Calculated properties

| compound | symmetry | case | observed | theory | remark | result |
|---|---|---|---|---|---|---|
| orthorhombic GeS | Pnma, #62 | 2D slab, 2 layers | GeS (orthorhombic (GeS-type, Pnma)): ionisation energy = 5.7 eV (photoemission) | LDA+SOC | - | valence band maximum below the vacuum level 5.1 eV |
| HfZrGe2Si2 | F222 | - | - | PET-OMat-S (machine-learned potential) | - | energy relative to the composition-weighted average of ZrGeSi and HfGeSi in their F222 forms 0.336 meV atom⁻¹ |
| (100) ZrGeTe surface | P4/nmm, #129 | 7.7 Å film | - | DFT-r2SCAN | - | EA 4.4 eV |
| GeSiC | Imm2, #44 | - | - | rVV10 | - | density of states within about 0.2 eV of the Fermi energy 0.084 states/eV per atom |
| (001) ε-FeSi-type NiSi surface | - | 11.2 Å film | - | r²SCAN+rVV10 | doubtful: it includes the strain energy of another functional's geometry | surface formation energy 1.2 J/m² |
| RbLi₂H₃ (rubidium lithium hydride) | P-3m1, #164 | Mg incorporated on the Li sublattice, 1 in 8 | - | RPBE | doubtful | net spin magnetic moment per cell 0.209 Bohr magnetons; maximum site-projected spin moment 0.011 Bohr magnetons |
| Sn2Ge2Se5O3 | - | sheet | - | DFT-PBEsol | - | mean distance to the closest neighbouring atom 2.252 angstrom; distance between the outermost atomic planes 3.387 angstrom; a 6.864 angstrom; b 11.80 angstrom; mean separation ⟨d⟩ between oxygen and its 3 closest neighbors 2.111 angstrom; mean separation ⟨d⟩ between selenium and its 3 closest neighbors 2.602 angstrom |
| ScNbC2 | R-3m | (11-20) surface, 6.4 Å film | - | DFT-r2SCAN | - | work function Φ 3.3 eV |